formula; space group; functional; result; experiment
K2Zn3SiAs4; C222; HSE06; calculated minimum direct band gap 0.97 eV; -
La2MgO4; Cmce; LDA; calculated minimum direct band gap 3.10 eV; -
beryllium carbonate (BeCO3); No. 40; HSE06; calculated minimum direct band gap 8.01 eV; -
PtTiO4; No. 109; PBEsol; calculated minimum direct band gap 0.67 eV; -
iridium(III) iodide (IrI3); No. 12; HSE06; calculated minimum direct band gap 2.25 eV; -
thallium triiodide (TlI3); No. 12; HSE06; calculated minimum direct band gap 1.56 eV; -
ScAl2N3; R3m; HSE06; calculated minimum direct band gap 4.35 eV; -
NaZnBN2; No. 119; HSE06; "calculated minimum direct band gap 3.69 eV; theoretical density 3.52 g/cc; energy above the convex hull of competing phases 254 meV per atom"; -
NaCaScF6; No. 143; r2SCAN; calculated minimum direct band gap 7.09 eV; -
Si7AsH7; No. 1; HSE06; calculated minimum direct band gap 2.71 eV; -
Li4Sr3Ti2N6; C2/m; HSE06; calculated minimum direct band gap 2.80 eV; -
BaLa2Ti3O10; No. 63; HSE06; calculated minimum direct band gap 3.65 eV; -
boron nitride (BN); No. 194; HSE06; calculated minimum direct band gap 6.08 eV; BN (hexagonal (h-BN), P63/mmc): smallest direct gap = 6.4 eV (film, 300 K, photocurrent spectroscopy)
AgI3; No. 8; HSE06; calculated minimum direct band gap 0.75 eV; -
Cs2CuScBr6; No. 225; HSE06; calculated minimum direct band gap 3.65 eV; -
H2SeO4; P-4; HSE06; calculated minimum direct band gap 6.49 eV; -